- Ga2GeS5 in Cm, #8: r2SCAN theoretical lowest direct bandgap 0.31 eV
- ordered Hf0.75Zr0.25OSe in R3, #146: HSE06 theoretical lowest direct bandgap 3.77 eV
- LiNdTi2O6 (lithium neodymium titanium oxide) in Pmc21, #26: HSE06 (remark: 4f levels left out) theoretical lowest direct bandgap 4.81 eV
- Pb2InBr5 (lead indium bromide) in I4/mcm, #140: HSE06+D3 theoretical lowest direct bandgap 3.47 eV, mass density 6.30 g/cm3, E_compound − E_competing phases 5 meV/atom
- PbZnTe2 (lead zinc telluride) in P3m1, #156: HSE06 theoretical lowest direct bandgap 1.57 eV
- 1T-SSeTi: HSE06 theoretical lowest direct bandgap 0.68 eV
- ZnIn2Se4 (zinc indium selenide) in Amm2, #38: HSE06 theoretical lowest direct bandgap 1.02 eV; vs experiment: ZnIn2Se4 (alloy, I-42m): smallest direct gap 1.82 eV
- CoPS in Pmn21: HSE06 theoretical lowest direct bandgap 1.89 eV